Simulation summary

Within DFT-LDA, rhombohedral NbTaLi2Se6 [R3, rhombohedral] (remark: doubtful: it includes the strain energy of another functional's geometry) is found to have a heat of formation of -0.8 eV/atom.
Within DFT-LDA, tetragonal Cd4SSe2Te [P-4m2, tetragonal] is found to have an incompressibility of 57 GPa.
Within r²SCAN+SOC, B2 MnNi [Pm-3m, cubic] (uniaxial [001] strain of +3%) is found to have an average DOS within approximately ±0.2 eV of the Fermi level of 0.440 states/eV per atom, a largest atomic spin magnetic moment of 3.829 μB and a magnitude of the largest atomic orbital magnetic moment of 0.048 μB.
Within PET-MAD-S 1.6 (machine-learned potential), orthorhombic Ru2W3Ta [Cmm2, orthorhombic] is found to have a heat of formation of 0.1 eV/atom.
orthorhombic WTaN2 [Cmc2_1, orthorhombic] was studied in GGA-PBEsol, where its heat of formation equals -0.8 eV/atom.
Within GGA-PBEsol, tetragonal Ni2Cu2AsP [P4mm, tetragonal] is found to have a theoretical Eg of 0.0 eV.
Measurements on PdTiGe (P-62m) find a volume of 15.52 Å³/atom (293 K, diffraction). Within r2SCAN meta-GGA, half-Heusler PdTiGe is found to have a cell volume per atom of 17 Å³/atom.
orthorhombic CuSr2Si [Amm2, orthorhombic] was studied in rev-vdW-DF2, where its average DOS within approximately ±0.2 eV of the Fermi level equals 0.568 states/eV per atom and its average vF equals 3.471 10⁵ m/s.